According to r2SCAN meta-GGA, chalcopyrite magnesium silicon arsenide has a volume of 23.4 Å³/atom.
At the DFT (PBEsol) level, Dy1 Fe1 Ni1 Si2 (#119) shows a volume of 14.3 Å³/atom.
At the r2SCAN+U level, Cs2NiF6 (Fm-3m) shows a volume of 19.5 Å³/atom.
According to r2SCAN+rVV10, As6 Ir4 K5 Zn2 (#139) has a volume of 22.4 Å³/atom.
At the r2SCAN meta-GGA level, Ac1 Lu1 Pt1 (#139) shows a volume of 27.9 Å³/atom.
At the r2SCAN meta-GGA level, K2SbF5 (Cmcm) shows a volume of 16.9 Å³/atom. Experimentally, it has a volume of 17.45 Å³/atom (diffraction).
At the r2SCAN meta-GGA level, Ag3 S4 Ta1 (#215) shows a volume of 23.6 Å³/atom.
According to r2SCAN+rVV10, F8 Pb1 Sn1 (#123) has a volume of 13.4 Å³/atom.
According to r2SCAN meta-GGA, BaIr2B2H (P4/mmm) has a volume of 15.0 Å³/atom.
At the r2SCAN+rVV10 level, chromium(II) chloride (#12) shows a volume of 22.5 Å³/atom. Measurements on CrCl2 (Pnnm) find a volume of 23.00 Å³/atom (diffraction).
According to r2SCAN+rVV10, Li2 O4 Pb1 Zn1 (#31) has a volume of 12.0 Å³/atom.
At the r2SCAN+rVV10 level, YAlO3 (R-3c) shows a volume of 10.0 Å³/atom. In the lab, YAlO3 (P63/mmc) shows a volume of 12.34 Å³/atom (diffraction).
According to optB86b-vdW, Al1 Ga1 S2 Se1 (#164) has a volume of 21.2 Å³/atom.
At the r2SCAN meta-GGA level, Ag1 La1 Si1 (#187) shows a volume of 23.8 Å³/atom.
At the r2SCAN meta-GGA level, RbAl(SO4)2 (P-3m1) shows a volume of 14.4 Å³/atom.
At the r2SCAN meta-GGA level, AcIr3B2 (P6/mmm) shows a volume of 14.4 Å³/atom.